Simulation summary

When SnO2 (P42/mnm) is measured, the band gap is 3.6 eV (n-type). When the (0001) surface of trigonal SnO₂ (stannic oxide) (P3₂21, no. 154) (6.3-Å-thick slab) is calculated with HSE06@PBE, the calculated direct gap Eg,dir is 2.951 eV.
When trigonal Al₂GaIn₃N₆ (P3m1, no. 156) is calculated with r²SCAN, the a-axis length is 3.334 Å and the lattice parameter c is 16.38 Å.
We ran SevenNet-l3i5 (machine-learned potential) on a neutral Hf vacancy (site 1 of 2) in Hf4WC5 (R-3m) (30-atom cell, from the pure elements) and found that its formation enthalpy is 6.95 eV.
When a freestanding sheet of Pt₂S₅Se₃Sn₂ is calculated with GGA-PBEsol, the ⟨dNN⟩ is 2.449 Å, the vertical height h between the lowest and highest atoms is 3.125 Å, the a-axis length is 7.293 Å, the lattice parameter b is 12.59 Å, the mean bond length at the S site for 3-fold coordination is 2.462 Å and the mean bond length at the Se site for 3-fold coordination is 2.620 Å.
In the lab, bulk AlSb (F-43m) shows a smallest direct gap of 2.22 eV (300 K, optical). When the (110) surface of AlSb (aluminum antimonide) (13.1-Å-thick slab) is calculated with revPBE+D3, the calculated direct gap Eg,dir is 1.337 eV.
When monoclinic AlN₆Sc₅ (C2/m, no. 12) is calculated with GGA-PBEsol, the enthalpy of formation is -1.89 eV per atom.
We ran r²SCAN on tetragonal CuPSiZr (P4/nmm, no. 129) and found that its density of electronic states g(E) within roughly 0.4 eV on either side of the Fermi level is 0.161 states/eV per atom.
We ran HSE06@PBE on trigonal BaNa₂S₂ (112̄0) (P3̄m1, no. 164) (11.4-Å-thick slab) and found that its IP is 5.06 eV.
When an Al_Cd center in cubic CdO (cadmium(II) oxide) (Fm3̄m, no. 225) (1 of 16 replaced) is calculated with r²SCAN, the density of electronic states g(E) within roughly 0.4 eV on either side of the Fermi level is 0.040 states/eV per atom.
When a (110)-oriented film of LiZnP (lithium zinc phosphide) (thickness t ≈ 14 Å) is calculated with PBE+D3(BJ), the IP is 4.21 eV.
We ran LDA on orthorhombic Hg₂S₄SeZn₃ (Imm2, no. 44) and found that its speed of sound (shear waves, polycrystal) is 2.024 km s⁻¹ and its elastic-constant Debye temperature TD is 243.4 K.
We ran HSE06@PBE on rutile hafnium dioxide (001) (4.8-Å-thick slab) and found that its IP is 6.02 eV.
We ran PET-MAD-S 1.6+D3(BJ) (machine-learned potential) on a freestanding sheet of monoclinic S₆Sn₂Ti (C2/m, no. 12) (2-layer-thick film) and found that its cleavage energy is 0.36 J/m².
When monoclinic Hf₄IrSi₈Ti₂Zr (Pm, no. 6) is calculated with r²SCAN, the theoretical density is 8.538 g/cm³, the ⟨dNN⟩ is 2.530 Å, the a-axis length is 6.635 Å, the lattice parameter b is 3.778 Å, the lattice parameter c is 10.23 Å and the interaxial angle β in the conventional cell is 90.58 degrees.
We ran PET-OMat-S (machine-learned potential) on an In_Si center (next to 1 Ge and 3 Si) in hexagonal GeSi₃ (P6̄m2, no. 187) (1 of 24 replaced) and found that its ΔE_sub is 1.12 eV.
We ran GGA-PBEsol on the (111) surface of Cs2SnI6 (Fm-3m) (6.7 Å film) and found that its electron affinity (EA) is 5.13 eV.
We ran r²SCAN on Na2ZnHgH6 (Fm-3m) (remark: doubtful: the cell and its end members may not have kept one structure) and found that its excess enthalpy over a mechanical mixture of Pm3̄m NaZnH₃ and Pm3̄m NaHgH₃ is 15.26 meV atom⁻¹.
We ran r²SCAN+SOC on TaN (P63/mmc) and found that its density of electronic states g(E) within roughly 0.2 eV on either side of the Fermi level is 0.148 states/eV per atom.
Measurements on CuInSe2 (I-42d) find an ionisation energy of 5.65 eV (single crystal, (011) face, photoelectron spectroscopy). When α-copper indium diselenide (110) (6.1-Å-thick slab) is calculated with GGA-PBE, the IP is 5.10 eV.
When a sheet of AlSe (C2/m) (3 layers) is calculated with CHGNet 0.3.0+D3(BJ) (machine-learned potential), the cleavage energy is 0.60 J/m².
When tetragonal Ba₂O₆TiZr (P4mm, no. 99) is calculated with r²SCAN (remark: doubtful), the hole eff. mass (directional harmonic avg.) is 1.284 m₀.
We ran LDA on a V_Al⁰ center (site 4 of 4) in trigonal Al₄In₂N₅P (P3m1, no. 156) (supercell size: 36 atoms) and found that its density of electronic states g(E) within roughly 0.4 eV on either side of the Fermi level is 0.066 states/eV per atom.
When a Te_Cd⁰ center in trigonal Cd₃S₂Se₃TeZn₃ (P31m, no. 157) (pure-element reservoirs, 36-atom supercell) is calculated with r²SCAN+D3(BJ) (remark: doubtful: it includes the strain energy of another functional's geometry), the formation enthalpy is 3.07 eV.
We ran GGA-PBE on a V_Na⁰ center in antifluorite disodium oxide (48-site supercell, μ_O at the O-rich limit) and found that its formation enthalpy is 0.42 eV.